First-principles data

PbSn3Se4 (space group Pm) / r2SCAN+rVV10 / bulk modulus: 32 GPa
Rb2Sb4S7 (space group No. 2) / r2SCAN+rVV10 / bulk modulus: 18 GPa
ilmenite-type TlSbO3 (space group No. 148) / r2SCAN+rVV10 / bulk modulus: 43 GPa
ordered Sc2Se0.5S2.5 (space group No. 12) / r2SCAN+rVV10 / bulk modulus: 60 GPa
Mg3Sb2 (trimagnesium diantimonide) (space group No. 164) / r2SCAN+rVV10 / bulk modulus: 47 GPa [expt.: bulk modulus = 36.4 GPa (resonant ultrasound spectroscopy)]
HfAs (space group No. 198) / DFT-r2SCAN / bulk modulus: 140 GPa
K2Zn3SnP4 (space group No. 21) / r2SCAN+rVV10 / bulk modulus: 37 GPa
ZrCuSiAs-type LaZnAsO / DFT-r2SCAN / bulk modulus: 75 GPa